TiNb2 (space group Cmmm) by PET-MAD-S 1.6 (machine-learned potential) → volume 17.8 A^3/atom
TiPt2Se3Te3 (space group P3m1) by HSE06+D3(BJ) → volume 21.7 A^3/atom
BaZn2Si (space group R-3m) by DFT (r2SCAN) → volume 23.5 A^3/atom
SrPt5 (space group P6/mmm), +1.2% biaxial strain in the (10-10) plane by CHGNet 0.3.0 (machine-learned potential) → volume 19.5 A^3/atom; vs experiment: unstrained SrPt5 (P6/mmm): volume 18.35 Å³/atom (diffraction)
AgCr2BiBr8 (space group I422) by hybrid DFT (HSE06) (remark: not the ground state) → volume 28.3 A^3/atom
Zn4Se3Te (space group Pmm2) by r2SCAN+rVV10 → volume 23.7 A^3/atom
HfTa2V3C6 (space group P4mm) by PET-MAD-S 1.6 (machine-learned potential) → volume 10.4 A^3/atom
H5NCl2 (space group Imm2), P = 2 GPa by PBEsol+D3(BJ) → volume 11.9 A^3/atom
V2CrS6 (space group P-31m) by r2SCAN+rVV10 → volume 17.7 A^3/atom
ZrNbB4 (space group Pmmm), 1:1 superlattice by TM → volume 9.6 A^3/atom
α′-Ag3In by hybrid DFT (HSE06) → volume 18.7 A^3/atom; vs experiment: volume 17.79 Å³/atom (diffraction)
RbBiSTe (space group R3m) by DFT (r2SCAN) → volume 33.7 A^3/atom
NaSrCO3F (space group P-6m2) by MS2 → volume 15.4 A^3/atom
CoPdNi4 (space group Cmmm), +1.5% (001) biaxial strain by PET-OMat-S (machine-learned potential) → volume 11.7 A^3/atom
TiAg2Au (space group I4/mmm) by DFT-PBEsol → volume 16.4 A^3/atom
rhombohedral perovskite KNbO3, +1.5% [1-100] uniaxial strain by DFT-PBEsol → volume 12.9 A^3/atom; vs experiment: unstrained KNbO3 (P4mm): volume 12.98 Å³/atom (diffraction)
IrPt2Cu (space group Pmmm) by hybrid DFT (HSE06) → volume 14.1 A^3/atom
ZrPt2Ag (space group I4/mmm) by hybrid DFT (HSE06) → volume 16.7 A^3/atom
O3-NaScO2 by DFT-PBEsol → volume 11.6 A^3/atom; vs experiment: volume 11.77 Å³/atom (diffraction)
Zn2SiO4 (space group Pbam) by PET-MAD-S 1.6+D3(BJ) (machine-learned potential) → volume 9.0 A^3/atom; vs experiment: Zn2SiO4 (R-3): volume 12.52 Å³/atom (diffraction)
IrBiSe (space group P213) by DFT-PBEsol → volume 20.8 A^3/atom
TiNb2Pt (space group Ama2) by r2SCAN+SOC → volume 16.8 A^3/atom
Nb2Pd (space group Fmmm), -0.5% (100) biaxial strain by DFT (LDA) → volume 16.0 A^3/atom
BaSr3Ni4Si4 (space group I4mm), +0.75% (100) biaxial strain by hybrid DFT (HSE06) → volume 24.8 A^3/atom
CaAsS3 (space group R-3) by PET-OMAD-S+D3(BJ) (machine-learned potential) → volume 22.5 A^3/atom
Na2Sn2O5 (space group C2/m) by MACE-MPA-0 (machine-learned potential) → volume 16.9 A^3/atom
AlSn3Cu2 (space group Fmm2) by r2SCAN+SOC → volume 19.1 A^3/atom
Cs2K2Cd2Te3Se (space group C2) by optB88-vdW → volume 39.2 A^3/atom
In3Ga2PAs4 (space group Imm2) by DFT-PBEsol → volume 25.3 A^3/atom
Sr3OS2 (space group P-3m1) by SevenNet-0 (machine-learned potential) → volume 24.2 A^3/atom
B2CO (space group I-42d), P = 5 GPa by SevenNet-l3i5 (machine-learned potential) → volume 6.1 A^3/atom
SrAuCuGe2 (space group I-4m2), +2.25% (001) biaxial strain by hybrid DFT (HSE06) → volume 20.7 A^3/atom